Bulk modulus: theory against experiment

EuVO4 (I41/amd). Calculations give 124 GPa with r²SCAN. In the lab it is 119 GPa (powder, high-pressure X-ray diffraction in methanol-ethanol-water).

Co4Ta2O9 (P-3c1). Calculations give 179 GPa with r2SCAN+U, 182 GPa with r²SCAN and 185 GPa with r2SCAN+U+rVV10. In the lab it is 170.6 GPa (equation-of-state fit to high-pressure cell volumes).

rock-salt LaN (Fm-3m). Calculations give 136.7 GPa with LDA, 132 GPa with r²SCAN and 122.8 GPa with PBE. Measurements give 135 GPa (rocksalt (B1), powder, 300 K, high-pressure XRD).

Si-I. Calculations give 97 GPa with r²SCAN, 97.8 GPa with HSE06 and 93.73 GPa with PBEsol. In the lab it is 97.8 GPa (single crystal, 293 K, from single-crystal elastic constants) and 98 GPa (diamond).

rock-salt NiO. Calculations give 252 GPa with LDA, 223 GPa with PBEsol and 212 GPa with HSE06. Measurements give 196 GPa (NaCl type, mean cation polyhedral modulus, equals crystal's by symmetry).

beta-Bi2O3. Calculations give 35 GPa with r²SCAN, 42 GPa with r2SCAN+rVV10 and 28.97 GPa with PBEsol. In the lab it is 38 GPa (powder, synchrotron X-ray diffraction in a diamond anvil cell).

zircon ThGeO4. Calculations give 148.7 GPa with MACE-MPA-0 (machine-learned potential), 169 GPa with r²SCAN and 166.1 GPa with PBEsol. In the lab it is 184 GPa (zircon, 300 K, high-pressure powder x-ray diffraction), 186 GPa (zircon) and 166 GPa (powder, high-pressure diffraction).

RbF (Fm-3m). Calculations give 25.91 GPa with MACE-MPA-0+D3(BJ) (machine-learned potential), 26.44 GPa with PBE+D4 and 38.46 GPa with LDA. Measurements give 26.2 GPa and 27.33 GPa (rock salt, single crystal, from stiffness constants).